We ran HSE on Fe1 Ga3 Mg2 (110) (Cmcm) (9.0 Å thick film) and found that its E_vac − EF is 3.8 eV. When Fe1 Ga4 In1 (I4/mcm) is calculated with r²SCAN, the mass density is 7.049 g cm⁻³, the mean nearest-neighbor separation is 2.614 Å, the a is 6.379 Å, the lattice parameter c is 10.41 Å and the average distance from In to its 2 nearest neighbors is 2.602 Å. When Cd1 H1 K2 Sb1 (010) (P21/m) (9.6 Å thick film) is calculated with r²SCAN, the γ_surf is 0.3 J/m^2. When Hg3 S2 Se1 (Cmc21) is calculated with GGA-PBEsol, the atomic volume is 26 Å³ per atom. When a neutral platinum antisite on the scandium site (site 2 of 3) in Ni4 Pt1 Sc5 (P4/mmm) (40-atom host supercell, chemical potentials taken from the elemental phases) is calculated with GGA-PBEsol (remark: doubtful), the E_form is -0.1 eV. When a two-dimensional structure of Ge1 Sb2 Te4 (Pbam) (2-layer slab) is calculated with DFT-LDA, the conduction band minimum below the vacuum level is 4.2 eV. When a neutral molybdenum vacancy defect (site 1 of 2) in Hf1 Mo2 N4 Nb1 (P3m1) (supercell of 32 atoms) is calculated with r²SCAN, the DOS near EF (about ±0.4 eV) is 0.405 states/eV per atom. We ran r²SCAN on ZnAl4As4Se (R3m) and found that its computed minimum direct band gap is 2.142 eV. When a neutral zinc vacancy defect (next to 8 Pd and 4 Zn) in Fe1 Pd6 Zn5 (C2/m) (supercell of 24 atoms) is calculated with GGA-PBEsol, the DOS near EF (about ±0.4 eV) is 0.427 states/eV per atom, the spin polarization ratio near the Fermi energy is -44.22 %, the total spin moment per cell is 7.181 μ_B and the highest spin magnetic moment among all atomic sites is 3.180 μ_B. We ran HSE on a tantalum-on-mercury substitution in hexagonal HgO (8.33% Ta substitution) and found that its computed max. energy gap near EF is 1.509 eV and its computed HOMO-LUMO gap is 0.000 eV. In experiments on undoped HgO (Pnma), the band gap is 2.19 eV (photoconductivity). When Ti2TaNb3Mn6 (I4mm) is calculated with MACE-MPA-0 (machine-learned potential), the polycrystalline transverse sound velocity is 3.102 km/s and the elastic-constant Debye temperature TD is 429.3 K. When the (001) surface of YPt4Ge (Pmma) (6.8 Å film) is calculated with r²SCAN (remark: doubtful), the DOS near EF (about ±0.2 eV) is 0.422 states/eV per atom. We ran r²SCAN on Hf1 Re2 (P63/mmc) and found that its computed energy gap is 0.0 eV. Experiment gives it a band gap of 0 eV (a metal, no gap). When the (100) surface of PuOCl (P4/nmm) (3.9 Å film) is calculated with HISS, the net magnetic moment μ is 1.7 μB per atom. When a nickel-on-silver substitution in Ag1 Au6 (P4/mmm) (1 out of 4) is calculated with SevenNet-l3i5 (machine-learned potential), the ΔE_sub is 0.4 eV. We ran HSE on Sc3InN4 (Pmmn) and found that its computed minimum direct band gap is 1.687 eV. When a neutral magnesium antisite on the antimony site in Mg7 Sb1 (P-6m2) (supercell of 48 atoms) is calculated with DFT-LDA (remark: doubtful), the DOS near EF (about ±0.4 eV) is 0.394 states/eV per atom. We ran r²SCAN on Co1 Ge1 Nb1 (P63mc) and found that its a is 4.010 Å, its lattice parameter c is 6.240 Å, its mass density is 8.578 g cm⁻³, its mean nearest-neighbor separation is 2.437 Å and its minimum distance between any two atoms is 2.416 Å. When Cd1 Cl2 F2 Rb2 (100) (I4/mmm) (4.6 Å thick film) is calculated with HISS, the computed minimum direct band gap is 6.281 eV. We ran DFT-LDA on Au1 Ga1 Zn2 (110) (P4/mmm) (12.3 Å thick film) and found that its DOS near EF (about ±0.2 eV) is 0.264 states/eV per atom. We ran HLE17 on Ba2 S3 Sr1 (10-10) (P-3m1) (15.2 Å thick film) and found that its computed minimum direct band gap is 2.183 eV. We ran PET-OMat-S (machine-learned potential) on a neutral hydrogen interstitial defect in Ni6 Ru1 Zn1 (P4/mmm) (32-atom host supercell, chemical potentials taken from the elemental phases) and found that its E_form is -0.1 eV. We ran rev-vdW-DF2 on a two-dimensional structure of S4 Sn1 Ta1 (C2/m) (2-layer slab) and found that its DOS near EF (about ±0.2 eV) is 0.399 states/eV per atom. When tetragonal YNbO4 (001) (5.4 Å thick film) is calculated with HSE, the γ_surf is 0.8 J/m^2. When Ru1 Sc2 Sn1 (110) (P4/mmm) (6.8 Å thick film) is calculated with r²SCAN, the E_vac − EF is 4.0 eV. We ran HSE on BaCrO4 (Pnma) and found that its computed max. energy gap near EF is 4.547 eV and its computed HOMO-LUMO gap is 4.547 eV. In experiments on BaCrO4 (Pnma), the band gap is 2.63 eV (powder, UV-visible diffuse reflectance). When a (0001) surface slab of Fe7 Ni2 (slab thickness ca. 7 Å, Miller indices {111} in the underlying cubic lattice, Ru substitution at the outermost Fe positions) is calculated with optPBE-vdW, the net magnetic moment μ is 1.7 μB per atom. We ran HSEsol on Cr2 Ga1 Se8 V2 (110) (Imm2) (15.1 Å thick film) (remark: doubtful: this k-mesh is coarse for a metal) and found that its conduction band minimum below the vacuum level is 5.0 eV. We ran r²SCAN on Ag1 Br3 Mn1 (010) (C2/m) (12.2 Å thick film) and found that its conduction band minimum below the vacuum level is 4.0 eV. We ran r2SCAN+SOC on La3 Sn2 Zn2 (010) (Immm) (9.0 Å thick film) and found that its E_vac − EF is 3.2 eV. When the (010) facet of sanguite (KCuCl3) (P21/c) (13.7 Å thick film) is calculated with GGA-PBEsol (remark: not the ground state), the ionization potential is 5.4 eV. When Al1 Ni1 Ti2 (100) (I4/mmm) (4.1 Å thick film) is calculated with r²SCAN, the DOS near EF (about ±0.2 eV) is 1.041 states/eV per atom.